* MoRu (Pmmn, no. 59): TM calculated energy gap 0.00 eV; vs observed: Mo0.5Ru0.5 (alloy): band gap 0 eV (a metal, no gap)
* Fe<sub>7</sub>Ga (Fm-3m, no. 225): PBEsol+SOC calculated energy gap 0.00 eV
* RbLiZnO<sub>2</sub> (I-4m2, no. 119): DFT-HSE06 calculated energy gap 3.91 eV
* Mg<sub>2</sub>ZnO<sub>3</sub> (Immm, no. 71): DD-RSH-CAM calculated energy gap 6.59 eV
* CdB<sub>2</sub>SiO<sub>6</sub> (R-3, no. 148), in the CdB<sub>2</sub>GeO<sub>6</sub> lattice: B1WC calculated energy gap 5.21 eV
* MgSn2ZnTe4 (C2/m): DFT-r2SCAN calculated energy gap 0.00 eV
* CsRb<sub>2</sub>KS<sub>2</sub> (P-4m2, no. 115), uniaxial strain ε = +2.4% along [100]: PBEsol+D3(BJ) calculated energy gap 2.19 eV
* MgAu2F8 (C2/m), -3% biaxial strain in the (001) plane: HSE06+D3(BJ) calculated energy gap 4.05 eV
* Ag<sub>2</sub>BiAsO<sub>6</sub> (C2, no. 5), uniaxial strain ε = -1.2% along [100]: AM05 calculated energy gap 0.00 eV
* ZnSn4SeTe4 (I4mm): DFT-r2SCAN calculated energy gap 0.00 eV
* Sr3Sc2O7 (I4/mmm): DFT-PBEsol calculated energy gap 0.00 eV
* wurtzite CdTe (P63mc), +3% biaxial strain in the (11-20) plane, other dimensions held: PBEsol+D3(BJ) calculated energy gap 0.58 eV; vs observed: CdTe (P63mc): band gap 1.47 eV (film, UV-Vis absorption)
* CuInAl3GaS8 (R3m): DFT-HSE06 calculated energy gap 1.87 eV
* Ag<sub>3</sub>CuPd<sub>2</sub>Sn<sub>2</sub> (Amm2, no. 38): HSEsol calculated energy gap 0.00 eV
* MnAu<sub>4</sub> (C2/m, no. 12): DFT-HSE06 (remark: not the ground state) calculated energy gap 0.00 eV
* KBrCl<sub>2</sub> (R-3m, no. 166): DFT-PBEsol calculated energy gap 2.21 eV
* Pd7Zn (Fm-3m): DFT-HSE06 calculated energy gap 0.00 eV
* CaAlTaO<sub>5</sub> (C2/c, no. 15): DFT-PBEsol calculated energy gap 3.96 eV
* NbTaC<sub>2</sub> (R-3m, no. 166): DFT-HSE06 calculated energy gap 0.00 eV
* LuGe<sub>2</sub>TaO<sub>8</sub> (I-4, no. 82), in the ScGe<sub>2</sub>TaO<sub>8</sub> lattice: DFT-PBEsol calculated energy gap 3.50 eV
* Cs<sub>2</sub>ZnF<sub>5</sub> (P4/mmm, no. 123), -1% biaxial strain parallel to (001): DFT-HSE06 calculated energy gap 0.00 eV
* VNbCN (R-3m, no. 166): vdW-DF-cx calculated energy gap 0.00 eV
* Zn<sub>3</sub>WN<sub>4</sub> (I-42m, no. 121): DFT-PBEsol calculated energy gap 2.11 eV; vs observed: Zn3WN4 (Pmn21): band gap 4.0 eV (powder, diffuse reflectance)
* TiWPtAl3 (Amm2): HISS calculated energy gap 0.00 eV
* cubic BAs (F-43m, no. 216), uniaxial strain ε = +1% along [001]: SCAN+rVV10 calculated energy gap 1.30 eV; vs observed: unstrained BAs (zincblende, F-43m): band gap 1.82 eV
* half-Heusler ScAuSn, at p = 8 GPa: DFT-HSE06 calculated energy gap 0.36 eV
* MgCd4SeTe4 (Imm2): LAK calculated energy gap 1.50 eV
* Cu2ZrAs2 (P-3m1): HSE12s calculated energy gap 0.00 eV
* Nb<sub>7</sub>Pt (I4/mmm, no. 139): DFT-HSE06 calculated energy gap 0.00 eV
* Ge3SnO8 (P2/m): DFT-HSE06 calculated energy gap 3.22 eV
* PbZnSn<sub>2</sub>Se<sub>4</sub> (Pmmm, no. 47): HISS calculated energy gap 0.00 eV
* YFCl2 (P63/mmc): HSE06+D3 calculated energy gap 5.93 eV